{"formula": "BaCrSe₂", "sg": "Pmmn", "xc": "r2SCAN", "formation energy per atom [eV per atom]": -1.52}
{"formula": "TbAu₂Pb₅", "sg": "Amm2", "xc": "r2SCAN", "formation energy per atom [eV per atom]": -0.26}
{"formula": "La₂MnGaO₆", "sg": "P2₁/c", "xc": "r2SCAN+U", "formation energy per atom [eV per atom]": -3.01}
{"formula": "CuAsF5", "sg": "P21", "xc": "r2SCAN", "formation energy per atom [eV per atom]": -2.06}
{"formula": "Ni₂MnAl", "sg": "Fm3̄m", "xc": "PBE", "formation energy per atom [eV per atom]": -0.39, "measured": "Ni2MnAl (alloy, Pm-3m): formation enthalpy = -128 kJ/mol (high-temperature direct reaction calorimetry)"}
{"formula": "RbCrH2O", "sg": "R-3m", "xc": "r2SCAN", "formation energy per atom [eV per atom]": -0.94}
{"formula": "TiOTe", "sg": "P4/nmm", "xc": "r2SCAN+rVV10", "formation energy per atom [eV per atom]": -1.99}
{"formula": "HfCdAs₂", "sg": "P4̄m2", "xc": "r2SCAN", "formation energy per atom [eV per atom]": -0.44}
{"formula": "BaCuScSe₃", "sg": "Cmcm", "xc": "r2SCAN+rVV10", "formation energy per atom [eV per atom]": -1.75}
{"formula": "Ac₁₂Ni₂Sn₃", "sg": "I4/mmm", "xc": "r2SCAN", "formation energy per atom [eV per atom]": -0.31}
{"formula": "Hf₆Ga₂CN", "sg": "Fm3̄m", "xc": "r2SCAN", "formation energy per atom [eV per atom]": -0.68}
{"formula": "TiTa3B2N2", "sg": "Amm2", "xc": "r2SCAN", "formation energy per atom [eV per atom]": -1.16}
{"formula": "Sc₄FeOsTl₂", "sg": "P4/mmm", "xc": "r2SCAN", "formation energy per atom [eV per atom]": -0.34}
{"formula": "BaLa₂CrS₅", "sg": "I4/mcm", "xc": "PBE", "formation energy per atom [eV per atom]": -1.80}
{"formula": "HgCrF₆", "sg": "R3̄", "xc": "r2SCAN+rVV10", "formation energy per atom [eV per atom]": -2.35}
{"formula": "Mg3SbAs", "sg": "C2/m", "xc": "r2SCAN+rVV10", "formation energy per atom [eV per atom]": -0.58}
{"formula": "FeRuF₈", "sg": "C2/m", "xc": "r2SCAN+U", "formation energy per atom [eV per atom]": -2.21}
{"formula": "La₂Ni₁₂Zn₅", "sg": "R32", "xc": "r2SCAN", "formation energy per atom [eV per atom]": -0.24}
{"formula": "HfNi₂ZnAl₄", "sg": "I4/mmm", "xc": "r2SCAN", "formation energy per atom [eV per atom]": -0.53}
{"formula": "Y2Pt3Al", "sg": "R-3m", "xc": "r2SCAN", "formation energy per atom [eV per atom]": -1.25}
{"formula": "NaMnPd₂O₆", "sg": "C2/m", "xc": "HSE06", "formation energy per atom [eV per atom]": -0.96}
{"formula": "TaRh2Zn", "sg": "Fm-3m", "xc": "r2SCAN", "formation energy per atom [eV per atom]": -0.60}
{"formula": "NaCoAlF6", "sg": "R3", "xc": "r2SCAN+U", "formation energy per atom [eV per atom]": -3.17}
{"formula": "La₂O₂Te", "sg": "I4/mmm", "xc": "r2SCAN", "formation energy per atom [eV per atom]": -3.30}
{"formula": "AgBeP", "sg": "P4/nmm", "xc": "HSEsol", "formation energy per atom [eV per atom]": -0.12}
{"formula": "Ga₅As₃Te₃", "sg": "P1", "xc": "PBE", "formation energy per atom [eV per atom]": -0.32}
{"formula": "CdI2", "sg": "P-3m1", "xc": "PBE", "formation energy per atom [eV per atom]": -0.59, "measured": "formation enthalpy = -0.694 eV/atom (CdI2 type, 298 K)"}
{"formula": "Ba₂AgBi", "sg": "Fm3̄m", "xc": "r2SCAN+rVV10", "formation energy per atom [eV per atom]": -0.79}
{"formula": "Cs2SiH2Br4", "sg": "I4/mmm", "xc": "r2SCAN+rVV10", "formation energy per atom [eV per atom]": -1.14}
{"formula": "TaWB₈", "sg": "R3m", "xc": "r2SCAN", "formation energy per atom [eV per atom]": -0.20}
{"formula": "Sr4GeO6", "sg": "R-3c", "xc": "HSE06", "formation energy per atom [eV per atom]": -2.55}
{"formula": "RbEuGdF₆", "sg": "P6̄", "xc": "PBE", "formation energy per atom [eV per atom]": -3.67}